Computed values

* Li3O4P (I-42m): r2SCAN0 calculated bandgap energy 9.3 eV; vs experiment: Li3O4P (Pnma): optical gap 8.37 eV (single crystal, 78 K, optical absorption edge at K = 100 cm-1)
* Bi2ClNbO5 (Cm): HSE06+D3 calculated bandgap energy 3.2 eV
* alpha-CsCl (Pm-3m): GW (G₀W₀@r2SCAN) calculated bandgap energy 8.4 eV; vs experiment: band gap 8.3 eV
* CoF4Li (Cc): r2SCAN+U calculated bandgap energy 2.4 eV